Simulation summary

Q: What does PBEsol give for orthorhombic GaAlNAs (space group No. 25) (-3% uniaxial deformation along [001], cell otherwise fixed)?
A: The mean distance to the nearest neighbour is 2.072 Å, the shortest distance from As to its first shell of neighbours is 2.341 Å and the longest distance from As to its first shell of neighbours is 2.362 Å.

Task: estimate the SevenNet-l3i5+D3(BJ) (machine-learned potential) result for monoclinic As3Ga2AlN6 (space group No. 8).
Answer: formation energy -0.24 eV/atom

Task: estimate the AM05 result for monoclinic CoPd2NiGe4 (space group No. 6) (biaxial ε∥ = +1%, (001) plane).
Answer: density of states within about 0.2 eV of the Fermi level 0.334 states/eV per atom

Task: estimate the PBE+D3 result for cubic AlN (aluminum nitride) (space group No. 225).
Answer: volume 8.3 Å³/atom
In experiments on AlN (P63mc), the volume is 10.43 Å³/atom (diffraction).

Q: What does r2SCAN give for Ga3InN4 (space group Cm)?
A: The computed band gap is 1.39 eV.
When Ga3InN4 (alloy, P63mc) is measured, the band gap is 2.55 eV (film, 105 nm, 295 K, optical transmission).

Q: What does PBE+rVV10L give for orthorhombic lanthanum tantalate?
A: The computed band gap is 3.37 eV.

Q: What does PBE+D3(BJ) give for LuTe (space group P63/mmc)?
A: The formation energy is -1.19 eV/atom.

Q: What does PBEsol give for Ti3C2Si MAX phase (+2.4% biaxial strain parallel to (0001), zero out-of-plane strain)?
A: The mean distance to the nearest neighbour is 2.222 Å, the shortest distance from Ti to its first shell of neighbours is 2.102 Å and the longest distance from Ti to its first shell of neighbours is 2.202 Å.

Q: What does SevenNet-0 (machine-learned potential) give for HfSiC2 (space group P3m1)?
A: The shear modulus (Hill average) is 61.10 GPa, the Young's modulus (Hill average) is 166.5 GPa, the elastic constant C11 is 305.3 GPa, the elastic constant C12 is 135.8 GPa, the elastic constant C13 is 146.2 GPa and the elastic constant C33 is 358.3 GPa.

Q: What does PBEsol give for L12 PdAu3?
A: The volume is 16.3 Å³/atom.

Task: estimate the PBE result for trigonal BaCd2P2 (space group No. 164) (+1.6% biaxial strain parallel to (0001), zero out-of-plane strain) (remark: doubtful).
Answer: mean electronic relative permittivity 13.50 and long-wavelength refractive index (mean over directions) 3.674

Task: estimate the PBEsol result for MoSiC2 (space group P63mc).
Answer: density of states within about 0.2 eV of the Fermi level 0.347 states/eV per atom, shear modulus (Hill average) 101.9 GPa, Young's modulus (Hill average) 265.5 GPa, elastic constant C11 375.7 GPa, elastic constant C12 157.9 GPa and elastic constant C13 123.8 GPa